First-principles data

crystal; space group; case; functional; remark; result; experiment
BaHfS3; P3m1; (11-20) surface, 8.9 Å film; DFT-PBEsol; -; ionisation energy 4.3 eV; -
In2TeSe; R3m; sheet, 2 layers; PBE0@PBE; doubtful; ionisation energy 6.2 eV; -
GeSi3O8; Cmmm; neutral Ge-on-Si antisite (site 2 of 2), 24-atom cell, from the pure elements; DFT-PBEsol; doubtful: it includes the strain energy of another functional's geometry; E_form 3.1 eV; -
Na2S; Pnma; (001) surface, 4.2 Å film; RPBE; -; E_vac − E_CBM 1.4 eV; -
PdAuSn₈; -; (010) film, about 12 Å thick, orientation given in the ordered crystal's axes, with bismuth in place of the outermost tin; DFT-PBE; -; work function Φ 3.9 eV; -
MgCdZn2O4; Pm; In substituting for Zn (site 2 of 2), 25% In; DFT (LDA); -; "calculated largest eigenvalue gap in the neighborhood of the Fermi level 0.453 eV; calculated energy gap between occupied and unoccupied states 0.000 eV"; -
GaAlNAs; No. 160; neutral missing Ga atom, 28-atom host supercell, chemical potentials taken from the elemental phases; MACE-MPA-0 (machine-learned potential); -; E_form 0.2 eV; -
ordered CaSe₀.₅Te₀.₅; No. 160; (112̄0) face, 7.1 Å thick; DFT-PBEsol; -; ionisation energy 4.9 eV; -
V₂CB; -; (110) film, slab thickness ca. 8 Å, Miller indices {100} in the underlying cubic lattice, Cr substitution at the outermost V positions; DFT (LDA); -; "density of electronic states g(E) within roughly 0.2 eV on either side of the Fermi level 0.705 states/eV per atom; maximum local spin moment 0.004 Bohr magnetons"; -
simple cubic Ge; -; (001) face, 10.8 Å thick; DFT (r2SCAN); -; density of electronic states g(E) within roughly 0.2 eV on either side of the Fermi level 0.446 states/eV per atom; -
zinc-blende SiGe; F-43m; (110) surface, 9.8 Å film, hydrogen-capped; PBE0@PBE; -; ionisation energy 5.2 eV; -
δ-WN; -; (112̄0) face, 5.7 Å thick; DFT-PBE; -; density of electronic states g(E) within roughly 0.2 eV on either side of the Fermi level 0.329 states/eV per atom; -
alpha-cristobalite GeO2; P41212; -; RPBE; -; cell volume per atom 16 Å³ per atom; GeO2 (P42/mnm): volume = 9.23 Å³/atom (diffraction)
Cd₂SnO₄; No. 55; (010) face, 14.9 Å thick; PET-MAD-S 1.6 (machine-learned potential); -; surface energy σ 1.1 J/m2; -
Pd₂Ni₅IrSi₈; No. 8; -; MACE-MPA-0 (machine-learned potential); -; bulk modulus B 162 GPa; -
InAlMgO₄; No. 160; -; DFT (r2SCAN); -; cell volume per atom 11 Å³ per atom; -
LiRuGa₂; -; (110) film, thickness t ≈ 11 Å; RPBE; -; density of electronic states g(E) within roughly 0.2 eV on either side of the Fermi level 0.481 states/eV per atom; -
R8 Si; No. 148; neutral vacancy (site 1 of 2), 32-atom host supercell, chemical potentials taken from the elemental phases; DFT-PBEsol; -; E_form 2.5 eV; -
Ti₄NbN₅; No. 166; neutral Ti-on-Nb antisite, 40-atom host supercell, chemical potentials taken from the elemental phases; PET-OMat-S (machine-learned potential); -; E_form -1.6 eV; -
half-Heusler LuNiSb; F-43m; -; revPBE; -; "calculated largest eigenvalue gap in the neighborhood of the Fermi level 0.227 eV; calculated energy gap between occupied and unoccupied states 0.227 eV"; -
ordered Hf₀.₅Zr₀.₅O₂; No. 11; (010) face, 7.1 Å thick; DFT (r2SCAN); doubtful: it includes the strain energy of another functional's geometry; surface energy σ 1.2 J/m2; -
Co₆NiPdSi₈; No. 146; -; DFT (r2SCAN); -; "density of electronic states g(E) within roughly 0.4 eV on either side of the Fermi level 0.342 states/eV per atom; mixing energy relative to Co₃NiSi₄ and Co₃PdSi₄ in the R3 structure 1.582 meV per atom"; -
ordered In₀.₂Ga₀.₈As₀.₂P₀.₈; No. 82; -; GFN1-xTB (tight binding); -; bulk modulus B 70 GPa; -
LiFeAs; No. 129; (100) face, 5.7 Å thick; DFT-PBEsol; -; net spin moment 0.5 μ_B/atom; -
C40 TaSi2; P6222; (0001) surface, 4.4 Å film; DFT-PBE; -; "mean nearest-neighbor separation 2.580 Å; distance between the top and bottom atomic planes of the slab 2.409 Å; minimum atomic pair distance r_min 2.580 Å"; -
In2Ga2STe3; P3m1; -; r²SCAN+D3(BJ); -; "lattice parameter a 4.084 Å; c-axis length 17.10 Å"; -
Ni₂B; No. 140; neutral missing Ni atom, calculated in a cell of 24 atoms; DFT-PBE; -; density of electronic states g(E) within roughly 0.4 eV on either side of the Fermi level 0.629 states/eV per atom; -
Li2ReCl6; R-3; sheet, 1 layer; PBE+D3(BJ); -; ionisation energy 6.5 eV; -
CdTe; No. 156; Al on the Cd site, 1 out of 18; DFT-PBEsol; doubtful; substitution energy E_sub 0.8 eV; -
ordered Hf₀.₅Zr₀.₂₅Ti₀.₂₅O₂; No. 6; neutral missing O atom (site 6 of 8), calculated in a cell of 24 atoms; PBE+U; doubtful; "calculated largest eigenvalue gap in the neighborhood of the Fermi level 2.584 eV; calculated energy gap between occupied and unoccupied states 0.899 eV"; -
TiN; No. 139; Se on the N site, 1-in-16 doping, with -0.75% equibiaxial strain parallel to (001); DFT-PBEsol; -; "lattice parameter a 2.951 Å; c-axis length 4.321 Å; doped-site bond distance d_avg, averaged over the 6 nearest neighbours 2.326 Å; volume change per atom 2.434 %"; -
CrAlO₂Cl₂; No. 25; N on the O site (site 2 of 2), 25% N substitution; PBE0; -; "calculated energy gap between occupied and unoccupied states 2.212 eV; total magnetic moment per cell 5 Bohr magnetons; maximum local spin moment 2.724 Bohr magnetons"; -